When B2 LuAu in Pm-3m (-1.5% biaxial strain in the (001) plane) is calculated with DFT-PBEsol, the ρλ perpendicular to the c-axis is 11.55 10⁻¹⁶ Ω m², the ρ_0 × λ (∥ c) is 10.55 10⁻¹⁶ Ω m² and the mean in-plane stress (negative in compression) is -2.384 GPa.

We ran DFT-PBEsol on Zn2STe in R3m and found that its G_VRH is 27.46 GPa, its aggregate Young's modulus Y (VRH) is 71.61 GPa, its C11 is 102.6 GPa, its C12 is 39.94 GPa and its C13 is 36.68 GPa.

We ran DFT (LDA) on Heusler ScCu2In in Fm-3m, no. 225 and found that its DOS within ~0.2 eV of E_F is 0.356 states/eV per atom, its Fermi velocity averaged over the Fermi surface is 5.978 10⁵ m/s, its G_VRH is 54.49 GPa, its aggregate Young's modulus Y (VRH) is 142.4 GPa, its C11 is 160.7 GPa and its C12 is 103.6 GPa.

We ran DFT-PBE on ScInGaN3 in P3m1, no. 156 and found that its θ_D from the mean sound velocity is 592.1 K.

When cubic perovskite cesium calcium bromide in Pm-3m, no. 221 is calculated with DFT-PBE (remark: doubtful), the directionally averaged hole effective mass (harmonic mean) is 1.435 m₀.

We ran DFT (r2SCAN) on IrCu in Pmmn (remark: without LO-TO splitting) and found that its top zone-centre optical mode is 224 cm^-1.

When vacancy-ordered double perovskite cesium hexachlorostannate (+1% isotropic strain within the (001) plane) is calculated with DFT (r2SCAN), the elastic strain energy is 0.142 meV per atom and the mean in-plane stress (negative in compression) is 0.182 GPa.

We ran PET-OMAD-S (machine-learned potential) on HfIr3 in Pm-3m, no. 221 (+2.4% isotropic strain within the (001) plane) and found that its mean atomic volume is 15.4 Å³/atom. In experiments on unstrained HfIr3 (Pm-3m), the volume is 15.23 Å³/atom (diffraction).